DFT results

Within DFT-PBE, ordered Hf0.5Zr0.5O2 (space group Pc, #7) is found to have a cell volume per atom of 11.5 Å^3/atom. AlIn2N3 (space group P3m1) was studied in PBE+D3(BJ), where its cell volume per atom equals 12.9 Å^3/atom. alpha-BiB3O6 (space group C2, #5) (+0.75% (100) biaxial strain) was studied in PET-MAD-S 1.6 (machine-learned potential) (remark: doubtful: it relaxed to a cell whose proportions differ from the given one's by over 8%), where its cell volume per atom equals 11.5 Å^3/atom. Measurements on unstrained BiB3O6 (C2) find a volume of 11.13 Å³/atom (diffraction). Within DFT (r2SCAN), 15R-SiC (+1% (0001) biaxial strain) is found to have a cell volume per atom of 10.5 Å^3/atom. When unstrained SiC (P3m1) is measured, the volume is 10.34 Å³/atom (diffraction).